First-principles data

* WTiSe4 [P-6m2]: rev-vdW-DF2 unit-cell parameter a 3.380 Å, lattice parameter c 12.90 Å
* YbTe, (001) film, about 12 Å thick: r²SCAN (remark: 4f levels left out) E_vac − E_VBM 5.0 eV
* titanium monosilicide (TiSi) [Cmmm], neutral silicon-on-titanium antisite, +0.8% biaxial strain in the (010) plane, 32-atom supercell: GGA-PBEsol average outward movement of the atoms coordinating the defect site -0.033 Å, largest displacement magnitude among host-lattice atoms 0.226 Å
* orthorhombic nickel monosilicide [Pnma], gallium on the silicon site, doped with 25% gallium and biaxially strained by -0.5% in the (001) plane: r²SCAN near-Fermi-level density of states (DOS, window half-width ≈ 0.4 eV) 0.245 states/eV per atom
* CoNiCu [P3m1], (11-20) surface, 5.0 Å slab: GGA-PBE workfunction 4.4 eV
* Sc2InGaSi4O14 [C2]: r²SCAN (remark: doubtful: it includes the strain energy of another functional's geometry) mixing energy relative to ScInSi2O7 and ScGaSi2O7 in the C2 structure 7.759 meV per atom
* Mg4InSb [R-3m]: GGA-PBEsol (remark: doubtful) near-Fermi-level density of states (DOS, window half-width ≈ 0.2 eV) 0.236 states/eV per atom
* Si2GeN4 [P21/m], (010) surface, 7.4 Å slab: HSE06@PBE calculated direct band gap 2.340 eV
* SnGeSb4Se8 [C2/m], sheet, 1 layer: LDA (remark: doubtful: it includes the strain energy of another functional's geometry) energy of cleavage 0.2 J/m^2
* tantalum pentoxide (Ta2O5) [Pmmn], (100) surface, 7.7 Å slab: HSE06@PBE calculated direct band gap 5.195 eV; vs expt.: bulk Ta2O5 (Amm2): band gap = 4.0 eV (powder, diffuse reflectance)
* δ3-molybdenum mononitride, indium on the molybdenum site (site 2 of 2), 1 in every 16 substituted: LDA (remark: doubtful: it includes the strain energy of another functional's geometry) substitution energy 4.3 eV
* rock-salt scandium monosulfide [Fm-3m], (110) surface, 7.3 Å slab: LDA workfunction 3.4 eV
* diamond cubic silicon [Fd-3m], (111) surface, 6.3 Å thick hydrogen-passivated film: HSE06@PBE calculated direct band gap 2.741 eV; vs expt.: bulk Si (Fd-3m): smallest direct gap = 3.4 eV (298 K, at Γ)
* indium antimonide (InSb), film with its surfaces parallel to the (110) planes, around 9 angstroms thick, outermost antimony swapped out for arsenic: GGA-PBE conduction band minimum below the vacuum level 4.0 eV
* InLiO [P4/mmm], (110) surface, 8.6 Å slab: GGA-PBEsol near-Fermi-level density of states (DOS, window half-width ≈ 0.2 eV) 0.167 states/eV per atom
* ThCu2Ge2 [I4/mmm]: GGA-PBEsol near-Fermi-level density of states (DOS, window half-width ≈ 0.2 eV) 0.367 states/eV per atom
* Ag3Sn, (100) film, about 7 Å thick: GGA-PBE workfunction 4.4 eV
* In5GaAs2P4 [P1]: r²SCAN0 calculated E_gap 2.0 eV
* Cd2SSe [P4/mmm]: PBE+D4 calculated energy separation between the highest filled and lowest empty states 0.000 eV
* Mg4ZnO5 [Immm], Cl substituting for O (site 1 of 3), 1 in 25: GGA-PBEsol unit-cell parameter a 3.030 Å, b-axis lattice constant 4.276 Å, lattice parameter c 15.18 Å, doped-site bond distance d_avg, averaged over the 6 nearest neighbours 2.377 Å, volume change per atom 4.309 %
* Al2AsSb [P3m1], (11-20) surface, 6.3 Å slab: GGA-PBEsol E_vac − E_VBM 5.1 eV
* MoSi4C5 [P3m1], neutral carbon-on-silicon antisite (site 2 of 4), 40 atoms/cell: r²SCAN (remark: doubtful: the average over energy may be far from the value at the Fermi level itself, and can even change the other way) near-Fermi-level density of states (DOS, window half-width ≈ 0.4 eV) 0.206 states/eV per atom
* ferroelectric LiNbO3 [R3c], (11-20) surface, 10.3 Å film: GGA-PBE E_vac − E_VBM 6.8 eV
* Ta2NbC3 [Immm], (001) surface, 4.7 Å slab: GGA-PBEsol average nearest-neighbor distance 2.166 Å, vertical distance between the film's topmost and bottommost nuclei 3.178 Å, shortest interatomic contact 2.105 Å
* CaMgNi4 [F-43m], indium on the magnesium site, 1 in every 4 substituted: GGA-PBE (remark: doubtful: it includes the strain energy of another functional's geometry) substitution energy -0.3 eV
* Fe [Im-3m], (001) surface, 13.8 Å film: WC workfunction 4.1 eV; vs expt.: work function = 4.4 eV ((001) face, approximate value)
* wolframite-type scandium tantalate, (001) surface, 5.1 Å slab: PET-OMAD-S (machine-learned potential) specific surface energy 1.3 J/m^2
* In3Ga3SbP5 [P31m]: GGA-PBEsol hole effective mass (harmonic mean over directions) 0.157 m0, mixing energy relative to InGaSb2 and InGaP2 in the P3m1 structure -5.818 meV per atom
* trigonal tellurium [P3121], (0001) surface, 11.9 Å slab: GGA-PBE specific surface energy 0.3 J/m^2
* NiCuAl2 [P4/mmm], (110) surface, 8.3 Å film: GGA-PBE average nearest-neighbor distance 2.493 Å, vertical distance between the film's topmost and bottommost nuclei 6.377 Å, shortest interatomic contact 2.412 Å
* Sb2WO6 [P-1], nitrogen on the oxygen site (site 12 of 12), 1 in every 24 substituted: GGA-PBEsol unit-cell parameter a 7.425 Å, b-axis lattice constant 7.462 Å, lattice parameter c 10.37 Å, average distance from the dopant site to its nearest neighbor 1.800 Å, volume change per atom -0.507 %
* Sn2S3Se [Pm]: PBE+D3(BJ) average spacing between adjacent layers 5.856 Å